DFT results

With the study of a defect (r2SCAN+rVV10, against HSE06's band edges), we obtain for copper in an interstitial position in magnesium mercury telluride MgHg₂Te₃ (space group No. 9) a defect formation energy E_f (E_F at midgap, most favorable chemical potentials) of 0.63 eV and a formation energy of the interstitial with the Fermi level at midgap, referenced to the pure element of 0.63 eV.
Calculations on ScRhTe (space group F-43m) with r²SCAN yield a B_0 of 121 GPa.
Calculations on the lanthanum gold sulfide LaAuS₂ (space group No. 57) with r²SCAN yield a formation energy per atom of -1.57 eV/atom.
With r²SCAN, we obtain for the silver zinc gallium sulfide AgZnGaS₃ (space group No. 20) a B_0 of 73 GPa.
With r²SCAN, we obtain for the strontium hafnium oxide Sr₂Hf₃O₈ (space group No. 12) an optical dielectric constant of 3.53, a lowest optical phonon frequency at Γ of 89 cm⁻¹ and an ω_max(Γ) with LO–TO splitting of 662 cm⁻¹.
Calculations on In₃Te₂Se₂ (space group No. 166) with r2SCAN+rVV10 yield a rigidity modulus of 16 GPa and an elastic modulus of 43 GPa.
Calculations on LaCuIn₄ intermetallic (space group No. 63) with r²SCAN yield a calculated band gap of 0.00 eV.
Calculations on Sr23PdSn4O32 (space group Cmmm) with r2SCANh yield a density ρ of 5.05 g/cm^3 and an energy relative to competing phases of 64 meV per atom.
With r²SCAN, we obtain for the (10-10) surface of La3CdAlS7 (space group P63) a surface energy of 0.68 J/m^2.
With r²SCAN, we obtain for the cobalt aluminum germanide CoAlGe (space group No. 11) a net spin moment of 0.00 μ_B/atom.
Calculations on chalcopyrite AgAlS₂ with DD-r2SCANH with spin-orbit coupling yield a bandgap difference (lowest direct − fundamental, DD-r2SCANH) of 0.00 eV.
Calculations on YPd₅Sn intermetallic (space group No. 123) with r2SCAN+rVV10 yield a formation energy per atom of -0.71 eV/atom.
Calculations on La3Si2O7Cl3 (space group P21) with DD-r2SCANH with spin-orbit coupling yield a bandgap difference (lowest direct − fundamental, DD-r2SCANH) of 0.19 eV.
Calculations on zinc in an interstitial position in iron boride Fe₅B₂ (space group No. 65) with r²SCAN (remark: with one B atom pushed out of its site) yield an insertion voltage for a single Zn atom of -2.09 V and a ΔV on adding one Zn atom of 16.9 Å^3.
With r²SCAN, we obtain for the (112) surface of Sr2CuTeO6 (space group I4/m) a surface energy of 1.11 J/m^2.
With r²SCAN, we obtain for wolframite-type GaTaO₄ a B_0 of 224 GPa.
Calculations on the scandium indium sulfide Sc₃InS₆ (space group No. 15) with G0W0 with spin-orbit coupling yield a calculated band gap of 2.65 eV.
Calculations on Zr2TiGeO8 (space group P2) with r²SCAN yield a formation energy per atom of -3.07 eV/atom.
Calculations on a (22-1) slab of silver tin antimonide AgSn₂Sb₃ (space group No. 9) with r2SCAN+rVV10 yield a surface energy of 0.56 J/m^2.
In the lab, TiS2 (C2/m) shows a volume of 39.12 Å³/atom (diffraction). With r2SCAN+rVV10, we obtain for the titanium sulfide TiS₂ (space group No. 166) a volume per atom of 21.2 Å^3/atom.
Calculations on a (110) slab of Ga₂GeSe (space group No. 122) with r²SCAN yield a surface energy of 0.63 J/m^2.
Calculations on ZnSnBi₂ intermetallic (space group No. 122) with r²SCAN yield a B_0 of 40 GPa.
With the study of adsorption in HSE06 (starting from r2SCAN's structures), we obtain for a (0001) slab of gallium hafnium nitride Ga₂Hf₅N₃ (space group No. 166) a ΔE_ads(CO) at the HSE06 level of -2.786 eV.
With r2SCAN+rVV10, harmonic, we obtain for CuGe₂As₃ (space group No. 9) a lowest Γ-point optical phonon frequency (r2SCAN, negative if imaginary) of 57 cm⁻¹, a max. phonon frequency at q = 0 (r2SCAN, without NAC) of 280 cm⁻¹, a r2SCAN frequency of the softest cell-doubling mode (imaginary shown as negative) of 46 cm⁻¹, a max. imag. phonon freq. (r2SCAN, listed as negative, 0 if none) of 0 cm⁻¹, a max. phonon freq. (r2SCAN) of 285 cm⁻¹ and an avg. phonon freq. (DFT, r2SCAN) of 178 cm⁻¹.
With r²SCAN, we obtain for a (110) slab of Ag₂₄Sb₇CS₃₂ (space group No. 8) a surface energy of 0.19 J/m^2.
With r²SCAN, we obtain for La₆P₂Se₃S (space group No. 12) a B_0 of 75 GPa.
Calculations on a (311) slab of titanium vanadium oxide Ti₂VO₄ (space group No. 43) with r2SCAN+U yield a surface energy of 1.44 J/m^2.
Calculations on RbLaSiS₄ (space group No. 62) with HSE06 yield a calculated band gap of 3.72 eV.
Calculations on the niobium carbide Nb₅C₂ (space group No. 15) with r²SCAN yield a calculated band gap of 0.00 eV.
Calculations on the strontium tin iridium oxide Sr₄Sn₁₁IrO₁₆ (space group No. 1) with r²SCAN yield a B_0 of 38 GPa.
With r²SCAN, we obtain for beta-LiAl (space group No. 227) a B_0 of 50 GPa.
Calculations on the indium aluminum phosphide In₂AlP₃ (space group No. 44) with HSE06 yield a calculated band gap of 2.19 eV.